First-principles data

Q: What does DFT (PBEsol) give for LaO in Fm-3m (on the lattice of SmO)?
A: The avg. NN distance rNN is 2.472 Å and the average of the 6 shortest interatomic distances from the La site is 2.472 Å.

Task: estimate the DFT (PBE) result for TiVSi2 (titanium vanadium silicide) in Cmmm (at a pressure of 12 GPa).
Answer: DOS at the Fermi level 0.633 states/eV per atom and mean Fermi velocity ⟨vF⟩ 3.293 10⁵ m/s

Task: estimate the HSE06@PBE result for a two-dimensional structure of NbReS4 (niobium rhenium sulfide) (+1.2% in-plane biaxial strain).
Answer: electron affinity χ 4.3 eV

Q: What does HSE06+D3(BJ)-ATM give for BaSrTiSnO6 in F-43m (-4.5% biaxial strain in the (001) plane, other dimensions held)?
A: The calculated minimum direct band gap is 5.381 eV.

Task: estimate the DFT (PBE) result for CaSnO2S in P4/mmm.
Answer: density 4.340 g/cm3, avg. NN distance rNN 2.310 Å, lattice constant a 4.064 Å, unit-cell edge length c 5.163 Å and average of the 4 shortest interatomic distances from the Sn site 2.032 Å

Q: What does MEAM (force field) give for MnFe2Ni intermetallic in P4/mmm (+2% uniaxial deformation along [001], cell otherwise fixed)?
A: The strain energy is 2.783 meV per atom and the longitudinal stress in uniaxial tension (+) or compression (−) is 3.727 GPa.

Task: estimate the DFT (PBE) result for InBPAs in P3m1.
Answer: atomic volume 19 Å3/atom

Q: What does DFT-LDA give for Mn2Pt3Ni3 intermetallic in P4mm (uniaxial strain ∥ [100]: +3%)?
A: The average DOS within approximately ±0.2 eV of the Fermi level is 1.141 states/eV per atom, the spin polarization near the Fermi level is 23.37 % and the maximum site-projected spin moment is 3.332 μ_B.

Task: estimate the r2SCAN+rVV10 result for CaF2-type CoSi2.
Answer: atomic volume 12 Å3/atom
When it is measured, the volume is 12.87 Å³/atom (diffraction).

Q: What does DFT (PBEsol) give for ilmenite CdSnO3 (+3% biaxial strain parallel to (10-10))?
A: The strain energy is 13.50 meV per atom and the half-trace of the in-plane stress tensor (compression negative) is 5.532 GPa.

Q: What does DFT (PBEsol) give for Ga3Te2S in P-3m1 (P3m1 order with 17% unlike pairs)?
A: The atomic volume is 22 Å3/atom.

Task: estimate the DFT (PBEsol) result for Cu2IrGa intermetallic in Fm-3m (at a pressure of 5 GPa).
Answer: average DOS within approximately ±0.2 eV of the Fermi level 0.437 states/eV per atom and mean Fermi velocity ⟨vF⟩ 6.938 10⁵ m/s